Calculated properties

Task: estimate the HSEsol result for NaNbSe2 in P6_3/mmc, hexagonal.
Answer: calculated smallest valence-to-conduction band separation at the same k-point 1.64 eV, density 5.78 g/cm^3 and energy relative to the most stable decomposition products 15 meV per atom

Task: estimate the hybrid DFT (HSE06) result for KTaS3 in Cc, monoclinic.
Answer: calculated smallest valence-to-conduction band separation at the same k-point 1.88 eV

Q: What does hybrid DFT (HSE06) give for BaHgSe2 in Pmc2_1, orthorhombic?
A: The calculated smallest valence-to-conduction band separation at the same k-point is 1.62 eV.
In experiments on it, the band gap is 1.56 eV (optical diffuse reflectance spectroscopy).

Q: What does hybrid DFT (HSE06) give for Ba2C2S in P4/nmm, tetragonal?
A: The calculated smallest valence-to-conduction band separation at the same k-point is 2.94 eV.

Task: estimate the hybrid DFT (HSE06) result for Rb2C2 in P-62m.
Answer: calculated smallest valence-to-conduction band separation at the same k-point 4.65 eV

Task: estimate the hybrid DFT (HSE06) result for CsTl2TaTe4 in I-42m, tetragonal.
Answer: calculated smallest valence-to-conduction band separation at the same k-point 2.42 eV

Task: estimate the hybrid DFT (HSE06) result for PbMg(CO3)2 in R-3, rhombohedral.
Answer: calculated smallest valence-to-conduction band separation at the same k-point 5.98 eV

Task: estimate the r2SCANh result for NaCuSe in P4/nmm, tetragonal.
Answer: calculated smallest valence-to-conduction band separation at the same k-point 1.23 eV and density 4.90 g/cm^3

Task: estimate the r2SCAN+rVV10 result for NaFeVO4 in I-4.
Answer: calculated smallest valence-to-conduction band separation at the same k-point 0.83 eV

Q: What does hybrid DFT (HSE06) give for lutetium oxide iodide (LuOI) in P4/nmm, tetragonal?
A: The calculated smallest valence-to-conduction band separation at the same k-point is 4.56 eV.

Task: estimate the hybrid DFT (HSE06) result for CsSnF3 in R3m.
Answer: calculated smallest valence-to-conduction band separation at the same k-point 4.26 eV

Task: estimate the r2SCAN+D4 result for cadmium dihydroxide (Cd(OH)2) in Pna2_1, orthorhombic.
Answer: calculated smallest valence-to-conduction band separation at the same k-point 2.26 eV